Ti-Nb-Mo-Pt compound TiNbMoPt (F-43m), with the lattice vectors of TiNbMoCo
functional: LDA
calculated E<sub>gap</sub>: 0.00 eV

HfCuSi2 (P4/nmm), +2.4% biaxial strain in the (001) plane
functional: LDA
density of electronic states g(E) within roughly 0.2 eV on either side of the Fermi level: 0.421 states/eV per atom

Zr-Cu-Zn compound Zr<sub>3</sub>CuZn<sub>2</sub> (P4mm)
functional: r2SCAN+D3(BJ)-ATM+SOC
calculated E<sub>gap</sub>: 0.00 eV

strontium zirconium titanium oxide (Sr<sub>2</sub>ZrTiO<sub>6</sub>) (C2/m)
functional: SCAN+rVV10
remark: doubtful: it includes the strain energy of another functional's geometry
E<sub>f</sub>: -3.65 eV atom⁻¹

Ca-Sc-Au compound CaSc<sub>2</sub>Au<sub>3</sub> (P4/mmm)
functional: PBEsol
remark: doubtful; without LO-TO splitting
highest Γ-point phonon frequency: 233 cm^-1

CsInRuH6 (P312)
functional: r2SCAN+D3(BJ)-ATM
E<sub>f</sub>: -0.20 eV atom⁻¹

Cs<sub>2</sub>SnCl<sub>4</sub>I<sub>2</sub> (I4/mmm)
functional: SCAN0
mean atomic volume: 35.7 Å3/atom

Ga<sub>2</sub>AlPAs<sub>2</sub> (I-4m2)
functional: DD-r2SCANH
calculated lowest direct bandgap: 2.249 eV

Si3C (R3m), at 5 GPa
functional: r2SCAN
remark: doubtful: the k-mesh, or the interpolation on it, may be too coarse
mean atomic volume: 14.1 Å3/atom

gallium aluminum arsenide (GaAlAs<sub>2</sub>) (P3m1)
functional: HSE06
calculated E<sub>gap</sub>: 1.60 eV

ZnTiN2 (I-42d), +3.38% shear strain between [001] and [100]
functional: optB88-vdW
calculated E<sub>gap</sub>: 1.70 eV

VPt2Ag (P4/mmm)
functional: PET-OMat-S (machine-learned potential)
modulus of rigidity (Hill average): 68.71 GPa
E<sub>VRH</sub>: 181.4 GPa
elastic stiffness coefficient c<sub>11</sub>: 299.4 GPa
elastic stiffness coefficient c<sub>12</sub>: 84.60 GPa
elastic stiffness coefficient c<sub>13</sub>: 126.7 GPa
elastic stiffness coefficient c<sub>33</sub>: 240.0 GPa

Ca-Rh-Pd-Zn compound Ca<sub>2</sub>RhPdZn (Cm)
functional: SOGGA11
calculated E<sub>gap</sub>: 0.00 eV

Cu<sub>2</sub>CdZrS<sub>2</sub>Se<sub>2</sub> (Fmm2)
functional: HSE06
calculated E<sub>gap</sub>: 1.95 eV

Hf-Pt compound Hf<sub>3</sub>Pt<sub>2</sub> (C2/m)
functional: PBEsol
lattice parameter a: 7.821 Å
unit cell dimension b: 4.516 Å
c lattice constant: 5.800 Å
mass per unit volume: 15.01 g/cm3
mean nearest-neighbour (NN) spacing: 2.722 Å
average distance from Hf to its 4 nearest neighbors: 2.757 Å

ScPSe<sub>3</sub> (P2<sub>1</sub>/m)
functional: SCAN+rVV10
remark: doubtful: it includes the strain energy of another functional's geometry
E<sub>f</sub>: -0.86 eV atom⁻¹

MgMnNi₄Au₂N₂ (I4/mmm)
functional: HSE12s
remark: not the ground state; doubtful
incompressibility: 133 GPa

calcium fluoride (CaF<sub>2</sub>) (Pnnm)
functional: B3PW91
calculated lowest direct bandgap: 9.306 eV
experimental value: CaF2 (Fm-3m): smallest direct gap 12.1 eV (far-UV reflectance)

Cu<sub>4</sub>SiP (R-3m)
functional: HSE06
incompressibility: 115 GPa

hafnium niobium carbide (HfNb<sub>2</sub>C<sub>2</sub>) (Immm)
functional: PBEsol
longitudinal wave velocity of the polycrystalline aggregate: 6.505 km s⁻¹
S-wave velocity of the polycrystalline material: 3.813 km s⁻¹
Debye temperature derived from elastic moduli: 527.3 K

cubic Ba2BiTaO6 (Fm-3m)
functional: PBEsol
mass per unit volume: 8.015 g/cm3
mean nearest-neighbour (NN) spacing: 2.226 Å
lattice parameter a: 8.574 Å
average nearest-neighbor distance at the 6-coordinate Bi site: 2.303 Å

nickel zirconium oxide (NiZrO<sub>3</sub>) (R-3), biaxial ε<sub>∥</sub> = +0.5%, (10-10) plane
functional: HSE06
lowest optical-branch frequency at the BZ center (negative for an imaginary mode): 166.4 cm^-1

W6PtGa (Pm-3)
functional: HISS+SOC
remark: doubtful
density of electronic states g(E) within roughly 0.2 eV on either side of the Fermi level: 0.275 states/eV per atom

Eu<sub>3</sub>MgSe<sub>2</sub>Te<sub>2</sub> (R3m)
functional: PET-OMat-S (machine-learned potential)
E<sub>f</sub>: -1.63 eV atom⁻¹